At the r2SCAN meta-GGA level, Al3Cu2Ni8Ta2Zn5 [R-3m] shows a bulk modulus K of 171 GPa. According to r2SCAN meta-GGA, Re9W3Zr4 [Pm-3m] has a bulk modulus K of 278 GPa. At the r2SCAN+rVV10 level, Al2C2Mg2S [R-3m] shows a bulk modulus K of 123 GPa. According to r2SCAN+rVV10, ISV [C2/m] has a bulk modulus K of 30 GPa. When Bi4O7 (P-1) is measured, the bulk modulus is 101 GPa (synchrotron powder XRD in a diamond anvil cell). At the r2SCAN meta-GGA level, Bi4O7 [Cmcm] shows a bulk modulus K of 118 GPa. According to r2SCAN meta-GGA, MnNb11O12 [I4/mmm] has a bulk modulus K of 244 GPa. According to DFT (PBEsol), VSi4C5 [I-4] has a bulk modulus K of 209 GPa. According to r2SCAN meta-GGA, B2Fe2Th [I4/mmm] has a bulk modulus K of 167 GPa.